{"formula": "Nb2Se5", "sg": "I4/mmm", "xc": "DFT (PBEsol)", "formation energy from the elements [eV/atom]": -0.24}
{"formula": "cubic aluminum antimonide", "case": "uniaxial [001] strain of +3%, laterally clamped", "xc": "DFT (PBEsol)", "wavenumber of the lowest-lying optical phonon at the Brillouin zone centre (negative if imaginary) [1/cm]": 299.9}
{"formula": "MgY2Ge2", "sg": "P4/mbm", "case": "+1.5% equibiaxial strain in (100)", "xc": "DFT (PBEsol)", "average volume per atom [Å³ per atom]": 22.2}
{"formula": "ZnCdAl4Se8", "sg": "C2", "xc": "PET-OMat-S+D3(BJ) (machine-learned potential)", "formation energy from the elements [eV/atom]": -0.78}
{"formula": "Ruddlesden-Popper Ba2PbO4", "sg": "I4/mmm", "xc": "HSE06@PBE", "computed Eg^dir [eV]": 3.104}
{"formula": "aluminum phosphide", "sg": "R-3m", "case": "lattice fixed to that of GaP", "xc": "SCAN", "computed band gap [eV]": 0.84, "expt.": "unstrained AlP (phase not stated): band gap = 2.45 eV (approximate)"}
{"formula": "Ca2In3As3", "sg": "P4mm", "xc": "PET-OMat-S (machine-learned potential)", "average volume per atom [Å³ per atom]": 25.0}
{"formula": "WSSe", "case": "freestanding sheet", "xc": "DFT-LDA", "remark": "doubtful", "valence band maximum below the vacuum level [eV]": 5.54}
{"formula": "AgInV2O6", "sg": "P4/mmm", "case": "at 16 GPa", "xc": "DFT (PBEsol)", "D(E) averaged from about 0.2 eV below to about 0.2 eV above EF [states/eV per atom]": 0.391, "spin polarization near EF [%]": -2.20}
{"formula": "Ni2GeSi", "sg": "Pmc21", "case": "uniaxial [010] strain of -1.5%, laterally clamped", "xc": "DFT-LDA", "D(E) averaged from about 0.2 eV below to about 0.2 eV above EF [states/eV per atom]": 0.262}
{"formula": "Fe2PtNi", "sg": "Pmmm", "xc": "vdW-DF-cx", "net magnetization [μ_B/atom]": 1.62}
{"formula": "SnPbSi6", "sg": "R3m", "case": "lattice fixed to that of SnGeSi6", "xc": "DFT (PBE)", "elastic stiffness constant C44 [GPa]": 33.64, "VRH Poisson's ratio": 0.293, "aggregate compressional wave velocity VP [km s⁻¹]": 5.338, "isotropic aggregate VS [km s⁻¹]": 2.889, "θD from elastic constants [K]": 340.2}
{"formula": "white tin (tin)", "case": "P = 2 GPa", "xc": "DFT (PBE)", "D(E) averaged from about 0.2 eV below to about 0.2 eV above EF [states/eV per atom]": 0.446, "Fermi-surface average of vF [10⁵ m/s]": 13.25, "ħω_p (directional average) [eV]": 9.461, "ωp (basal plane) [eV]": 9.707, "Drude ħω_p (c-axis component) [eV]": 8.948, "orientationally averaged ρλ figure of merit [10⁻¹⁶ Ω m²]": 8.084}
{"formula": "WSiO4", "sg": "Pnna", "xc": "MACE-MPA-0 (machine-learned potential)", "highest Gamma-point phonon wavenumber of the calculated cell [1/cm]": 737.1}
{"formula": "YZr2Ni3Al3", "sg": "Cm", "xc": "PET-OMat-S (machine-learned potential)", "bulk elastic modulus [GPa]": 115}
{"formula": "Na2TaNbO6", "sg": "Fm-3m", "case": "P = 12 GPa", "xc": "HSEsol", "computed Eg^dir [eV]": 3.322}
{"formula": "Li2ZrF6", "sg": "P-31m", "case": "-1% biaxial strain in the (0001) plane", "xc": "CHGNet 0.3.0 (machine-learned potential)", "elastic strain energy [meV/atom]": 0.542, "mean biaxial stress (tension positive) [GPa]": -0.762}
{"formula": "K2ZnZrO4", "sg": "F-43m", "xc": "DFT (PBE)", "average volume per atom [Å³ per atom]": 22.3}
{"formula": "NbN", "sg": "I41md", "xc": "PET-OMAD-S (machine-learned potential)", "elastic stiffness constant C44 [GPa]": 167.9, "VRH Poisson's ratio": 0.241, "aggregate compressional wave velocity VP [km s⁻¹]": 8.057, "isotropic aggregate VS [km s⁻¹]": 4.706, "θD from elastic constants [K]": 705.6, "expt.": "NbN (hexagonal epsilon-NbN, P63/mmc): Poisson's ratio = 0.272 (ceramic, 300 K, ultrasonic interferometry), longitudinal speed of sound = 8.77 km/s (ceramic, 300 K, ultrasonic interferometry), transverse speed of sound = 4.91 km/s (ceramic, 300 K, ultrasonic interferometry); NbN (phase not stated): Debye temperature = 309 K"}
{"formula": "TaVN2", "sg": "P-6", "case": "P = 4.5 GPa", "xc": "DFT-LDA", "average volume per atom [Å³ per atom]": 9.9}
{"formula": "MgLaScO4", "sg": "I4mm", "xc": "DFT (PBEsol)", "a-axis length [angstrom]": 3.803, "unit-cell parameter c [angstrom]": 11.73, "crystal density [g/cc]": 5.326, "average distance from each atom to its closest neighbor [angstrom]": 1.972, "shortest bond length from Sc to its first coordination sphere [angstrom]": 2.004, "longest Sc bond length in the first coordination shell [angstrom]": 2.004}
{"formula": "In3GaSe3S", "sg": "P3m1", "xc": "PET-OMAD-S+D3(BJ) (machine-learned potential)", "formation energy from the elements [eV/atom]": -0.47}
{"formula": "YSc6InN8", "sg": "C2/m", "case": "+2.4% uniaxial strain along [001]", "xc": "DFT (PBE)", "a-axis length [angstrom]": 10.29, "b [angstrom]": 4.585, "unit-cell parameter c [angstrom]": 9.379, "crystal density [g/cc]": 4.939, "average distance from each atom to its closest neighbor [angstrom]": 2.251, "shortest bond length from N to its first coordination sphere [angstrom]": 2.205}
{"formula": "LiNbO3-type lithium tantalate", "case": "uniaxial strain ε = -0.75% along [11-20]", "xc": "PET-MAD-S 1.6+D3(BJ) (machine-learned potential)", "elastic strain energy [meV/atom]": 0.395, "σ_uniaxial (tensile > 0) [GPa]": -1.615}
{"formula": "Sc2Se2Te", "case": "sheet, +0.75% biaxial strain in its plane", "xc": "DFT (PBE)", "remark": "doubtful", "E_vac − E_CBM [eV]": 4.89}
{"formula": "Ge7Si3", "sg": "R3m", "xc": "rSCAN", "average volume per atom [Å³ per atom]": 22.0}
{"formula": "MnFe3", "sg": "P2/m", "xc": "MS2", "D(E) averaged from about 0.2 eV below to about 0.2 eV above EF [states/eV per atom]": 0.684, "Fermi-surface average of vF [10⁵ m/s]": 4.073, "spin polarization near EF [%]": 27.11, "largest local spin magnetic moment μ_spin [μ_B]": 2.160}
{"formula": "chromium trioxide", "sg": "Ama2", "xc": "HSE06 hybrid DFT", "computed Eg^dir [eV]": 3.231, "expt.": "band gap = 2.0 eV"}
{"formula": "HfZr2Nb2N5", "sg": "R3m", "case": "P = 4 GPa", "xc": "DFT (PBE)", "average volume per atom [Å³ per atom]": 11.3}
{"formula": "Cs2YAgF6", "sg": "Fm-3m", "case": "+4.5% equibiaxial strain in (110)", "xc": "WC", "average electron effective mass [m_e]": 0.52}
{"formula": "NbTaS2Se2", "sg": "P3m1", "case": "+3% equibiaxial strain in (0001)", "xc": "PBE+D3(BJ)", "computed band gap [eV]": 0.00}
{"formula": "PdFe", "sg": "R-3m", "xc": "PET-OMat-S (machine-learned potential)", "wavenumber of the lowest-lying optical phonon at the Brillouin zone centre (negative if imaginary) [1/cm]": 109.4}